Within r2SCAN, Nb$_4$VS$_8$ (niobium vanadium sulfide) (space group P6$_3$/mmc, #194) (remark: metallic, and in good metals electrons carry most of the heat) is found to have an electronic thermal conductivity by Wiedemann Franz at 300 K (PBEsol) of 9.4 W/(m K), a bulk over shear modulus of 1.34, a longitudinal sound speed of 6.03 km/s, a transverse sound speed of 3.69 km/s, a mean sound speed of 4.07 km/s, a Debye temperature of 461 K and a minimum lattice thermal conductivity of 1.1 W/(m K). Within r2SCAN, intermetallic AgIn$_2$ (space group Fm$\bar{3}$m, #225) (remark: metallic, and in good metals electrons carry most of the heat) is found to have an electronic thermal conductivity by Wiedemann Franz at 300 K of 88 W/(m K), a bulk over shear modulus of 3.19, a longitudinal sound speed of 3.18 km/s, a transverse sound speed of 1.49 km/s, a mean sound speed of 1.68 km/s, a Debye temperature of 173 K and a minimum lattice thermal conductivity of 0.41 W/(m K). Within r2SCAN, BaLaCu$_2$Ge$_2$ (barium lanthanum copper germanide) (space group P$\bar{3}$m1, #164) (remark: metallic, and in good metals electrons carry most of the heat) is found to have an electronic thermal conductivity by Wiedemann Franz at 300 K of 21 W/(m K), a bulk over shear modulus of 1.90, a longitudinal sound speed of 4.15 km/s, a transverse sound speed of 2.31 km/s, a mean sound speed of 2.57 km/s, a Debye temperature of 265 K and a minimum lattice thermal conductivity of 0.59 W/(m K). intermetallic Y$_2$ScRh$_3$ (space group P4/mmm, #123) was studied in r2SCAN (remark: metallic, and in good metals electrons carry most of the heat), where its electronic thermal conductivity by Wiedemann Franz at 300 K equals 140 W/(m K), its bulk over shear modulus equals 3.14, its longitudinal sound speed equals 4.79 km/s, its transverse sound speed equals 2.27 km/s, its mean sound speed equals 2.55 km/s, its Debye temperature equals 286 K and its minimum lattice thermal conductivity equals 0.73 W/(m K). Within r2SCAN, Mg3AgAu2 (space group P4/mmm) (remark: metallic, and in good metals electrons carry most of the heat) is found to have an electronic thermal conductivity by Wiedemann Franz at 300 K of 120 W/(m K), a bulk over shear modulus of 2.47, a longitudinal sound speed of 3.79 km/s, a transverse sound speed of 1.94 km/s, a mean sound speed of 2.18 km/s, a Debye temperature of 249 K and a minimum lattice thermal conductivity of 0.63 W/(m K). Within r2SCAN, intermetallic BaMg$_2$PtAu (space group I4mm, #107) (remark: metallic, and in good metals electrons carry most of the heat) is found to have an electronic thermal conductivity by Wiedemann Franz at 300 K of 54 W/(m K), a bulk over shear modulus of 2.63, a longitudinal sound speed of 3.32 km/s, a transverse sound speed of 1.67 km/s, a mean sound speed of 1.87 km/s, a Debye temperature of 193 K and a minimum lattice thermal conductivity of 0.45 W/(m K). Within r2SCAN, HfPdCu4 (space group F-43m) (remark: metallic, and in good metals electrons carry most of the heat) is found to have an electronic thermal conductivity by Wiedemann Franz at 300 K of 36 W/(m K), a bulk over shear modulus of 2.52, a longitudinal sound speed of 4.88 km/s, a transverse sound speed of 2.49 km/s, a mean sound speed of 2.78 km/s, a Debye temperature of 350 K and a minimum lattice thermal conductivity of 0.98 W/(m K). Within r2SCAN, Heusler LuAu$_2$In (remark: metallic, and in good metals electrons carry most of the heat) is found to have an electronic thermal conductivity by Wiedemann Franz at 300 K of 41 W/(m K), a bulk over shear modulus of 4.70, a longitudinal sound speed of 3.16 km/s, a transverse sound speed of 1.29 km/s, a mean sound speed of 1.45 km/s, a Debye temperature of 159 K and a minimum lattice thermal conductivity of 0.43 W/(m K). Within r2SCAN, CoPtSi$_4$ (cobalt platinum silicide) (space group P4/mmm, #123) (remark: metallic, and in good metals electrons carry most of the heat) is found to have an electronic thermal conductivity by Wiedemann Franz at 300 K of 51 W/(m K), a bulk over shear modulus of 3.00, a longitudinal sound speed of 6.00 km/s, a transverse sound speed of 2.88 km/s, a mean sound speed of 3.24 km/s, a Debye temperature of 399 K and a minimum lattice thermal conductivity of 1.1 W/(m K). Within r2SCAN, B2 RuGa (space group Pm$\bar{3}$m, #221) (remark: metallic, and in good metals electrons carry most of the heat) is found to have an electronic thermal conductivity by Wiedemann Franz at 300 K of 70 W/(m K), a bulk over shear modulus of 2.20, a longitudinal sound speed of 5.89 km/s, a transverse sound speed of 3.13 km/s, a mean sound speed of 3.50 km/s, a Debye temperature of 438 K and a minimum lattice thermal conductivity of 1.2 W/(m K). Within r2SCAN, Sc3Mg2Ag (space group P4/mmm) (remark: metallic, and in good metals electrons carry most of the heat) is found to have an electronic thermal conductivity by Wiedemann Franz at 300 K of 24 W/(m K), a bulk over shear modulus of 1.87, a longitudinal sound speed of 5.31 km/s, a transverse sound speed of 2.97 km/s, a mean sound speed of 3.30 km/s, a Debye temperature of 350 K and a minimum lattice thermal conductivity of 0.79 W/(m K). Within r2SCAN, NiRh2Zn4 (space group I4/mmm) (remark: metallic, and in good metals electrons carry most of the heat) is found to have an electronic thermal conductivity by Wiedemann Franz at 300 K of 110 W/(m K), a bulk over shear modulus of 2.15, a longitudinal sound speed of 5.34 km/s, a transverse sound speed of 2.86 km/s, a mean sound speed of 3.20 km/s, a Debye temperature of 394 K and a minimum lattice thermal conductivity of 1.1 W/(m K). intermetallic MgNiGa$_2$ (space group Cmcm, #63) was studied in r2SCAN (remark: metallic, and in good metals electrons carry most of the heat), where its electronic thermal conductivity by Wiedemann Franz at 300 K equals 69 W/(m K), its bulk over shear modulus equals 2.15, its longitudinal sound speed equals 5.04 km/s, its transverse sound speed equals 2.70 km/s, its mean sound speed equals 3.02 km/s, its Debye temperature equals 362 K and its minimum lattice thermal conductivity equals 0.94 W/(m K). B2 YRh (space group Pm-3m) was studied in r2SCAN (remark: metallic, and in good metals electrons carry most of the heat), where its electronic thermal conductivity by Wiedemann Franz at 300 K equals 120 W/(m K), its bulk over shear modulus equals 3.23, its longitudinal sound speed equals 4.55 km/s, its transverse sound speed equals 2.13 km/s, its mean sound speed equals 2.40 km/s, its Debye temperature equals 263 K and its minimum lattice thermal conductivity equals 0.67 W/(m K). LaYIr4 (space group F-43m) was studied in r2SCAN (remark: metallic, and in good metals electrons carry most of the heat), where its electronic thermal conductivity by Wiedemann Franz at 300 K equals 9.4 W/(m K), its bulk over shear modulus equals 2.61, its longitudinal sound speed equals 4.48 km/s, its transverse sound speed equals 2.26 km/s, its mean sound speed equals 2.53 km/s, its Debye temperature equals 285 K and its minimum lattice thermal conductivity equals 0.72 W/(m K). ZrCu$_4$Si$_2$ (zirconium copper silicide) (space group P4$_2$/mnm, #136) was studied in r2SCAN (remark: metallic, and in good metals electrons carry most of the heat), where its electronic thermal conductivity by Wiedemann Franz at 300 K equals 34 W/(m K), its bulk over shear modulus equals 2.22, its longitudinal sound speed equals 5.96 km/s, its transverse sound speed equals 3.16 km/s, its mean sound speed equals 3.53 km/s, its Debye temperature equals 443 K and its minimum lattice thermal conductivity equals 1.2 W/(m K). Within r2SCAN, Pd2As (space group Cmc21) (remark: metallic, and in good metals electrons carry most of the heat) is found to have an electronic thermal conductivity by Wiedemann Franz at 300 K of 8.7 W/(m K), a bulk over shear modulus of 3.98, a longitudinal sound speed of 4.06 km/s, a transverse sound speed of 1.76 km/s, a mean sound speed of 1.99 km/s, a Debye temperature of 237 K and a minimum lattice thermal conductivity of 0.68 W/(m K). Within r2SCAN, Cu3Au-type Pt$_3$Zn (remark: metallic, and in good metals electrons carry most of the heat) is found to have an electronic thermal conductivity by Wiedemann Franz at 300 K of 50 W/(m K), a bulk over shear modulus of 3.28, a longitudinal sound speed of 4.26 km/s, a transverse sound speed of 1.99 km/s, a mean sound speed of 2.24 km/s, a Debye temperature of 271 K and a minimum lattice thermal conductivity of 0.76 W/(m K). orthorhombic ditungsten carbide was studied in r2SCAN (remark: metallic, and in good metals electrons carry most of the heat), where its electronic thermal conductivity by Wiedemann Franz at 300 K equals 22 W/(m K), its bulk over shear modulus equals 2.00, its longitudinal sound speed equals 5.90 km/s, its transverse sound speed equals 3.23 km/s, its mean sound speed equals 3.60 km/s, its Debye temperature equals 463 K and its minimum lattice thermal conductivity equals 1.3 W/(m K). Experiment gives W2C (phase not stated) a Debye temperature of 330 K. Ta$_2$Se (tantalum selenide) (space group C2/m, #12) was studied in r2SCAN (remark: metallic, and in good metals electrons carry most of the heat), where its electronic thermal conductivity by Wiedemann Franz at 300 K equals 8.3 W/(m K), its bulk over shear modulus equals 2.07, its longitudinal sound speed equals 4.22 km/s, its transverse sound speed equals 2.29 km/s, its mean sound speed equals 2.56 km/s, its Debye temperature equals 288 K and its minimum lattice thermal conductivity equals 0.70 W/(m K). As measured, Ta2Se (layered tetragonal, tP6, P4/nmm) has a Debye temperature of 271 K (ceramic, calorimetric, heat capacity). Nb$_4$V$_2$Si$_5$ (niobium vanadium silicide) (space group Ibam, #72) was studied in r2SCAN (remark: metallic, and in good metals electrons carry most of the heat), where its electronic thermal conductivity by Wiedemann Franz at 300 K equals 8.9 W/(m K), its bulk over shear modulus equals 1.57, its longitudinal sound speed equals 7.71 km/s, its transverse sound speed equals 4.53 km/s, its mean sound speed equals 5.02 km/s, its Debye temperature equals 611 K and its minimum lattice thermal conductivity equals 1.6 W/(m K). YZnGe (yttrium zinc germanide) (space group P6$_3$/mmc, #194) was studied in r2SCAN (remark: metallic, and in good metals electrons carry most of the heat), where its electronic thermal conductivity by Wiedemann Franz at 300 K equals 24 W/(m K), its bulk over shear modulus equals 1.38, its longitudinal sound speed equals 5.18 km/s, its transverse sound speed equals 3.15 km/s, its mean sound speed equals 3.48 km/s, its Debye temperature equals 380 K and its minimum lattice thermal conductivity equals 0.86 W/(m K). Within r2SCAN, VRh2Pt (space group P4/mmm) (remark: metallic, and in good metals electrons carry most of the heat) is found to have an electronic thermal conductivity by Wiedemann Franz at 300 K of 38 W/(m K), a bulk over shear modulus of 1.74, a longitudinal sound speed of 5.89 km/s, a transverse sound speed of 3.36 km/s, a mean sound speed of 3.73 km/s, a Debye temperature of 463 K and a minimum lattice thermal conductivity of 1.2 W/(m K). ordered V$_3$W$_{0.5}$Mo$_{0.5}$ (space group Amm2, #38) was studied in r2SCAN (remark: metallic, and in good metals electrons carry most of the heat), where its electronic thermal conductivity by Wiedemann Franz at 300 K equals 31 W/(m K), its bulk over shear modulus equals 3.16, its longitudinal sound speed equals 5.57 km/s, its transverse sound speed equals 2.63 km/s, its mean sound speed equals 2.96 km/s, its Debye temperature equals 366 K and its minimum lattice thermal conductivity equals 1.0 W/(m K).